First-principles data

## monoclinic C10H6Cd2Cl4CuN4O4 (C2/c)
r²SCAN+rVV10 results
E_form: -0.49 eV atom⁻¹

## Tl3Sc3NpSe8 (R-3m)
r²SCAN+rVV10 results
E_form: -1.48 eV atom⁻¹

## rhombohedral Pa2Os3Si (R-3m)
r2SCAN meta-GGA results
E_form: -0.56 eV atom⁻¹

## monoclinic Sc2Mo4Co3C3 (C2/c)
r2SCAN meta-GGA results
E_form: -0.22 eV atom⁻¹

## triclinic TlSr2OsO6 (P1)
r2SCAN meta-GGA results
E_form: -1.91 eV atom⁻¹

## monoclinic MoTe2 (C2/m)
r²SCAN+rVV10 results
E_form: -0.29 eV atom⁻¹
observed: MoTe2 (P21/m): formation enthalpy -84 kJ/mol, or -0.2902 eV/atom (powder, 298.15 K, quoted from O'Hare and Hope)

## monoclinic Sr2Zn3Al (Cm)
r2SCAN meta-GGA results
E_form: -0.26 eV atom⁻¹

## orthorhombic CaLaNiZn (Amm2)
r2SCAN meta-GGA results
E_form: -0.23 eV atom⁻¹

## Ba6N3Se (P21/m)
r²SCAN+rVV10 results
E_form: -0.99 eV atom⁻¹

## monoclinic YZr5 (Cm)
r2SCAN meta-GGA results
E_form: 0.06 eV atom⁻¹

## tetragonal YMgSb (I4/mmm)
r²SCAN+rVV10 results
E_form: -0.87 eV atom⁻¹

## monoclinic Y2Cu3Zn (Cm)
r2SCAN meta-GGA results
E_form: -0.29 eV atom⁻¹

## orthorhombic V6WCr5 (Cmmm)
r2SCAN meta-GGA results
E_form: 0.04 eV atom⁻¹

## C10H6Br2Cl4CuN2 (C2/c)
r²SCAN+rVV10 results
E_form: -0.10 eV atom⁻¹

## rhombohedral Rb12KO7 (R-3)
r²SCAN+rVV10 results
E_form: -1.02 eV atom⁻¹

## triclinic C20H22F4I2N4O2 (P-1)
r²SCAN+rVV10 results
E_form: -0.29 eV atom⁻¹